Simulation summary

- InNaS2 (R-3m, #166): hybrid DFT (HSE06) theoretical lowest direct bandgap 2.994 eV
- ordered Cd0.4Zn0.6O (Imm2, #44): DFT (r2SCAN) theoretical lowest direct bandgap 0.478 eV [experiment: Cd0.4Zn0.6O (alloy, wurtzite, P63mc): optical gap 2.95 eV (direct, electrodeposited polycrystalline film, optical transmission)]
- SrTe2 (I4/mcm, #140): GW (G0W0@PBE) theoretical lowest direct bandgap 2.181 eV
- wurtzite boron monophosphide (P63mc, #186): PBE0@PBE theoretical lowest direct bandgap 4.271 eV [experiment: BP (F-43m): smallest direct gap 4.25 eV (film, photo- and electroreflectance)]
- rhombohedral barium metatitanate, +2% isotropic strain within the (0001) plane: WC theoretical lowest direct bandgap 2.774 eV [experiment: unstrained BaTiO3 (tetragonal, P4mm): smallest direct gap 3.13 eV (single crystal, 298 K, from k^2 extrapolation, optical absorption edge)]
- K4P2Zn (R-3m, #166): HSE06@PBE theoretical lowest direct bandgap 1.764 eV
- MgCd3S2Se2 (Amm2): revPBE+D3(BJ) theoretical lowest direct bandgap 1.321 eV
- Al2O6PbSr (Imm2, #44): HSEsol theoretical lowest direct bandgap 1.289 eV
- ordered Ga0.5In0.5N (Pm, #6): MS2 theoretical lowest direct bandgap 0.773 eV [experiment: Ga0.5In0.5N (alloy, wurtzite, P63mc): band gap 1.75 eV (film, 295 K, optical absorption)]
- Na2BeSiO4 (Pc): HSE06@PBE theoretical lowest direct bandgap 6.429 eV
- AlGaInSb3 (Imm2, #44), [010]–[100] shear strain: +1.5%: HSE06@PBE theoretical lowest direct bandgap 0.840 eV
- Ga2PAs (P3m1): HSE06@PBE theoretical lowest direct bandgap 1.618 eV [experiment: GaP0.5As0.5 (alloy, F-43m): smallest direct gap 2.04 eV (polycrystal, 1e+17 carriers per cm³, 300 K, electroreflectance)]